Computed values

In experiments on Fe (α, Im-3m), the bulk modulus is 168 GPa (300 K). When Fe (elemental iron) (Fm-3m) is calculated with LDA (remark: doubtful), the bulk modulus is 345 GPa.
We ran PBEsol on Zn4TeSe3 (R3m) and found that its bulk modulus is 60 GPa.
When In2GaSb3 (P3m1) is calculated with PBEsol, the bulk modulus is 45 GPa.
We ran PET-MAD-S 1.6 (machine-learned potential) on Li2BiNbO6 (R3) and found that its bulk modulus is 123 GPa.
Experimentally, ZnO (Fm-3m) has a bulk modulus of 202.5 GPa (powder, 300 K, high-pressure X-ray diffraction). We ran PBEsol on rock salt zinc monoxide (Fm-3m) and found that its bulk modulus is 188 GPa.
When TaAg3 (Pm-3m) (in the unit cell of TaIr3) is calculated with PET-MAD-S 1.6 (machine-learned potential), the bulk modulus is 283 GPa.
When Mg4Al6O12S (I-43m) is calculated with SevenNet-l3i5+D3(BJ) (machine-learned potential), the bulk modulus is 98 GPa.
As measured, Te (P3121) has a bulk modulus of 23 GPa (298 K, isothermal). We ran PBE on t-tellurium and found that its bulk modulus is 21 GPa.
We ran MACE-MPA-0 (machine-learned potential) on Cu2InAlO4 (P-3m1) and found that its bulk modulus is 130 GPa.
When 2H-tungsten(IV) telluride is calculated with LDA, the bulk modulus is 46 GPa.
When Hg3SeTe2 (I-4m2) is calculated with PBEsol, the bulk modulus is 45 GPa.
When InSi2VO8 (I-4m2) is calculated with SevenNet-l3i5 (machine-learned potential), the bulk modulus is 193 GPa.